Calculated properties

Au5Pd (space group C2/m, #12) / r²SCAN / cell volume per atom: 17.1 Å³/atom
TlAgGeF6 (space group F-43m, #216) / DFT-LDA / cell volume per atom: 15.8 Å³/atom
Co4PtPd2Ni3 (space group P4mm) / EAM (force field) / cell volume per atom: 12.2 Å³/atom
AlIn3GaN5 (space group Imm2, #44) / r²SCAN / cell volume per atom: 13.6 Å³/atom
ZnGeP2 (space group Pmn21, #31) / SevenNet-l3i5 (machine-learned potential) / cell volume per atom: 20.7 Å³/atom; vs measured: ZnGeP2 (I-42d): volume 20.05 Å³/atom (diffraction)
Ti2Cl3Br3 (space group Amm2), -1.5% biaxial strain in the (010) plane / rev-vdW-DF2 / cell volume per atom: 25.2 Å³/atom
Ru3Ga (space group Pm-3m) / GGA-PBEsol / cell volume per atom: 13.6 Å³/atom
ZnHgSeTe (space group R3m, #160) / GGA-PBEsol / cell volume per atom: 28.4 Å³/atom
ordered Si0.5Ge0.5C (space group P3m1, #156) / GGA-PBEsol / cell volume per atom: 11.1 Å³/atom
Nb2NiCo3 (space group R-3m) / GGA-PBEsol / cell volume per atom: 12.3 Å³/atom
Yb3K2RbS6 (space group C2/m, #12) / HSE / cell volume per atom: 26.6 Å³/atom
SnPbCu2La2 (space group P-6m2, #187) / DFT-LDA / cell volume per atom: 23.8 Å³/atom